As measured, GaSe (P63/mmc) has a band gap of 2.0 eV. 2H β-GaSe was studied in DSH, where its theoretical largest Eg near the Fermi energy equals 1.861 eV and its theoretical energy gap between occupied and unoccupied states equals 1.861 eV.
Within HSE06 hybrid DFT, a neutral Cl vacancy (site 2 of 3) in a sheet of Nb3TeCl7 (33-atom cell) (remark: doubtful: differences from other cells or methods may come from unequal k-meshes, smearings or other settings) is found to have a theoretical largest Eg near the Fermi energy of 0.582 eV, a theoretical energy gap between occupied and unoccupied states of 0.252 eV and a largest atomic spin magnetic moment of 0.388 μ_B.